First-principles data

r²SCAN+rVV10 gives the (20-1) surface of CuGaTeS (Cc) a surface energy of 0.6 J/m².
r²SCAN+rVV10 gives Ba3As2P (P-62m) a lattice thermal conductivity in its best direction at 300 K by the Boltzmann equation in r2SCAN of 2.60 W/(m K).
r2SCAN predicts that GdV$_2$O$_4$ (#62) has a volume of 11 Å³ per atom.
r2SCAN gives Na$_3$MoN$_3$ (#9) an electronic permittivity by r2SCAN of 4.59.
r2SCAN gives SmMn$_6$Sn$_6$ (#191) a shear modulus of 47 GPa and a Young's modulus of 112 GPa.
r²SCAN+rVV10 predicts that CaSn$_4$Te$_5$ (#139) has a shear modulus of 28 GPa and a Young's modulus of 70 GPa.
r²SCAN+rVV10 predicts that the (110) facet of TlIn$_3$Se$_4$ (#97) has a surface energy of 0.3 J/m².
r2SCAN predicts that Sc$_3$Sb$_2$As (#71) has a density of 5.28 g/cm³, an energy above competing phases of 29 meV/atom, a cohesive energy of 4.59 eV/atom and a states at Fermi level of 0.14 per eV per atom.
r2SCAN gives Co3Sn2 (Pnma) a ratio of the second-greatest to the greatest of the three principal plasma energies of 0.97, a share of sunlight that a flat surface absorbs of 42 %, a transmittance of daylight through a film 200 nm thick of 0.00 %, a plasmonic quality −ε1/ε2 at 555 nm of 0.16, a reflectance at 555 nm of 52 % and a contrast of the reflectance between polarisations at 555 nm of 4 points.
r2SCAN predicts that Zr4PbC3 (R-3m) has a density of 7.95 g/cm³, an energy above competing phases of 22 meV/atom, a cohesive energy of 6.95 eV/atom and a states at Fermi level of 0.32 per eV per atom.
r2SCAN gives Ce$_3$Sn (#221) a formation energy of -0.5 eV per atom.
r²SCAN+rVV10 predicts that Y$_3$ZrO (#123) has a largest atomic moment of 1.21 μB, a magnetisation of 0.00 T, a size of the spin polarisation at Fermi level of 0.00 % and a lead of parallel spins over the best other order of -119 meV per magnetic atom.
r²SCAN+rVV10 gives AuSbAs (P213) a bulk modulus of 95 GPa.
r2SCAN gives LiMgGe (#59) a calculated band gap of 0.0 eV.
HSE06 gives Sc2TiO5 (Pnma) a lattice thermal conductivity along a at 300 K by the Boltzmann equation in HSE06 of 5.38 W/(m K), a lattice thermal conductivity along b at 300 K by the Boltzmann equation in HSE06 of 7.29 W/(m K), a lattice thermal conductivity along c at 300 K by the Boltzmann equation in HSE06 of 6.18 W/(m K), a free path beyond which half of the heat is carried at 300 K by the Boltzmann equation in HSE06 of 17.8 nm, a mean lattice thermal conductivity with one isotope of each element at 300 K by the Boltzmann equation in HSE06 of 6.33 W/(m K) and a share of the heat-carrying phonons' scattering that is by four-phonon collisions in HSE06 at 300 K of 5.1 %.
HSE06 predicts that inverse spinel NiFe$_2$O$_4$ (#74) has a strength of the strongest infrared line in HSE06 of 925 km/mol per formula unit, a strength per volume of all the infrared lines in HSE06 of 78.54 km/mol per Å³, a share of the strongest infrared line in the strength of all, in HSE06 of 16 % and a highest vibration at Γ, without the longitudinal shift, in HSE06 of 716 cm⁻¹. In the lab, NiFe2O4 (inverse spinel, Fd-3m) shows a highest zone-centre phonon of 704 cm⁻¹ (single crystal, 300 K, polarized Raman spectroscopy).